First-principles data

SevenNet-0+D3(BJ) (machine-learned potential) predicts that the (010) surface of Al2GeSiO7 [Cm] (11.8 Å film) has a surface energy of 1.9 J/m².
GGA-PBE predicts that Ta3ZrHf2N6(10-10) surface [P-62m] (9.2 Å thick) has a D(E) averaged from about 0.2 eV below to about 0.2 eV above EF of 0.492 states/eV per atom.
GGA-PBE predicts that NbCo3 [P63/mmc] has an a-axis lattice constant of 5.165 Å and a unit-cell parameter c of 4.145 Å.
PBE+D3(BJ) gives Br_{Se} (site 1 of 3) in Ga2In2Se3Te [P1] (ε_biaxial = +1%, strain plane (100) in the ordered-cell basis, doping level 1/12) an a-axis lattice constant of 4.029 Å, a b-axis lattice constant of 6.995 Å, a unit-cell parameter c of 8.467 Å, an average distance from the impurity site to the 3 nearest atoms of 2.787 Å and an atomic volume change ΔΩ/Ω0 of 0.442 %.
rVV10 predicts that PbSn4Se5 [I4/mmm] (remark: doubtful: it includes the strain energy of another functional's geometry) has a formation enthalpy of -0.5 eV atom⁻¹.
PET-MAD-S 1.6 (machine-learned potential) gives GaAl5Sb4As2 [Pm] a formation enthalpy of -0.3 eV atom⁻¹.
GGA-PBEsol predicts that MoHfN2(11-20) surface [P-6m2] (4.5 Å thick) has a surface energy of 1.9 J/m².
GGA-PBEsol gives the (001) surface of CrNb2CN2 [Immm] (9.2 Å film) a D(E) averaged from about 0.2 eV below to about 0.2 eV above EF of 0.427 states/eV per atom, a spin polarization near the Fermi level of 11.96 % and a maximum local spin moment of 1.891 μB.
GGA-PBE gives TiHfO4 [P21] (remark: doubtful: it includes the strain energy of another functional's geometry) a formation enthalpy of -3.3 eV atom⁻¹. Experimentally, TiHfO4 (orthorhombic alpha-PbO2 type, disordered, Pbcn) has a formation enthalpy of -2034 kJ/mol, or -3.513 eV/atom (powder, 298 K, oxide-melt solution calorimetry with tabulated oxide enthalpies).
r²SCAN gives TiZrSiGe [Pm] a D(E) averaged from about 0.4 eV below to about 0.4 eV above EF of 0.372 states/eV per atom.
GGA-PBE gives a neutral Ga interstitial in theta-CuGa2 [P4/mmm] (24-atom cell, Ga-rich) (remark: doubtful: it includes the strain energy of another functional's geometry) a formation energy E_f of 2.1 eV.
LDA gives Ba_{K} in Au3Rb2KSb2 [R-3m] (1/4 substitution) (remark: doubtful: it includes the strain energy of another functional's geometry) a substitutional energy of -0.5 eV.